First-principles data

[HSE06] Sn₂Sb₂Se₅ (P3̄m1, No. 164) (remark: doubtful: the k-points may have missed a band edge, or a crossing of bands): computed widest gap near the Fermi level = 0.407 eV, computed gap between filled and empty levels = 0.407 eV
[HSE06] Pb5S2SeTe2 (C2/m), neutral Se-on-Pb antisite (next to 2 S, 1 Se and 3 Te), 30-atom cell: computed widest gap near the Fermi level = 0.718 eV, computed gap between filled and empty levels = 0.718 eV
[HSE06+D3(BJ)] BiTe₂ (C2/m, No. 12), neutral Te monovacancy (site 1 of 4), cell size N_atoms = 36: computed widest gap near the Fermi level = 0.885 eV, computed gap between filled and empty levels = 0.885 eV
[DSH] ordered Sn₀.₅Ge₁.₅SiN₄ (R3̄m, No. 166), neutral Sn monovacancy, cell size N_atoms = 56 (remark: doubtful): computed widest gap near the Fermi level = 0.814 eV, computed gap between filled and empty levels = 0.000 eV
[HSE06] InAl3P3As (C2), neutral P-on-As antisite, 48-atom cell: computed widest gap near the Fermi level = 1.659 eV, computed gap between filled and empty levels = 1.659 eV
[HSE06] tetragonal Ru₂Ge₃, Ag dopant on a Ru site (site 1 of 3), substituted fraction x = 1/16: computed widest gap near the Fermi level = 0.224 eV, computed gap between filled and empty levels = 0.000 eV; vs experiment: undoped Ru2Ge3 (tetragonal high-temperature phase, P-4c2): band gap = 0.34 eV (high-temperature phase, gap derived from resistivity, resistivity vs temperature)
[HSE12] tetragonal palladium(II) sulfide: computed widest gap near the Fermi level = 1.203 eV, computed gap between filled and empty levels = 1.203 eV; vs experiment: optical gap = 1.6 eV (at an unstated temperature)
[r2SCAN0] Sc₂GeSb₂Te₇ (P3̄m1, No. 164): computed widest gap near the Fermi level = 1.321 eV, computed gap between filled and empty levels = 1.321 eV
[evGW0@PBEsol] wurtzite ZnS (P63mc), Be substituting for Zn, 1 in 18: computed widest gap near the Fermi level = 3.472 eV, computed gap between filled and empty levels = 3.472 eV; vs experiment: undoped ZnS (2H, P63mc): band gap = 3.91 eV (2 K, gap at Gamma)
[PBEsol] MgHg2Zn3Te6 (Cm), As substituting for Te (next to 3 Hg and 1 Zn), 8.33% As: computed widest gap near the Fermi level = 0.314 eV, computed gap between filled and empty levels = 0.000 eV
[r2SCAN+SOC] MgTe (P42/mnm), neutral Te vacancy, 32-atom cell: computed widest gap near the Fermi level = 1.897 eV, computed gap between filled and empty levels = 1.897 eV; vs experiment: undoped MgTe (phase not stated): band gap = 3.5 eV (approximate)
[evGW0@r2SCAN] alpha-cristobalite germania: computed widest gap near the Fermi level = 6.965 eV, computed gap between filled and empty levels = 6.965 eV; vs experiment: GeO2 (rutile, P42/mnm): band gap = 4.68 eV
[r2SCAN+D4] Sr₂BN₂F (Pnma, No. 62): computed widest gap near the Fermi level = 3.061 eV, computed gap between filled and empty levels = 3.061 eV
[HISS] CaMn2As2 (P-3m1), Bi substituting for As, 1 in 12: computed widest gap near the Fermi level = 1.286 eV, computed gap between filled and empty levels = 1.286 eV, net spin moment of the cell = 0.000 μB, largest spin moment on one atom = 4.583 μB
[N12-SX] ordered Ga₀.₇₅Al₀.₂₅P (P3m1, No. 156), neutral Ga monovacancy (site 6 of 6), cell size N_atoms = 48 (remark: doubtful: the moment doesn't fit the electron count, so bands are partly filled on this k-mesh): computed widest gap near the Fermi level = 1.229 eV, computed gap between filled and empty levels = 0.000 eV, net spin moment of the cell = 2 μB, largest spin moment on one atom = 0.333 μB
[HSE06+D3(BJ)] ordered In₀.₁₂₅Ga₀.₈₇₅Te₀.₁₂₅Se₀.₈₇₅ (P3m1, No. 156): computed widest gap near the Fermi level = 0.927 eV, computed gap between filled and empty levels = 0.927 eV
[r2SCAN+D4] ordered AlAs₀.₈Sb₀.₂ (Cm, No. 8): computed widest gap near the Fermi level = 1.401 eV, computed gap between filled and empty levels = 1.401 eV
[HSE06] ordered Cd₀.₅Hg₀.₂₅Zn₀.₂₅Se (P4̄m2, No. 115), neutral Zn monovacancy, cell size N_atoms = 32 (remark: doubtful: the run may have ended in a false, metastable or unconverged electronic or spin state): computed widest gap near the Fermi level = 1.070 eV
[HSE06] CuLaS₂ (P2₁/c, No. 14), I dopant on a S site (3-fold site), substituted fraction x = 1/16: computed widest gap near the Fermi level = 1.889 eV, computed gap between filled and empty levels = 0.000 eV
[HSE06] tetragonal yttrium oxychloride (P4/nmm, No. 129), neutral Li interstitial, cell size N_atoms = 24: computed widest gap near the Fermi level = 5.227 eV, computed gap between filled and empty levels = 0.256 eV, net spin moment of the cell = 0.998 μB, largest spin moment on one atom = 0.102 μB
[LDA] Nb₂AlScO₈ (Cm, No. 8): computed widest gap near the Fermi level = 3.191 eV, computed gap between filled and empty levels = 3.191 eV
[HSE06] BiAuK₂ (Cmcm, No. 63): computed widest gap near the Fermi level = 1.420 eV, computed gap between filled and empty levels = 1.420 eV
[PBEsol] ordered Mg₀.₅Zn₀.₅S₀.₂₅Te₀.₇₅ (Pm, No. 6), As dopant on a S site, substituted fraction x = 1/4: computed widest gap near the Fermi level = 1.526 eV, computed gap between filled and empty levels = 0.000 eV
[DD-r2SCANH] Sc2InAl3N6 (Pmm2), P substituting for N (next to 4 Al and 2 In), 1 in 24: computed widest gap near the Fermi level = 2.344 eV, computed gap between filled and empty levels = 2.344 eV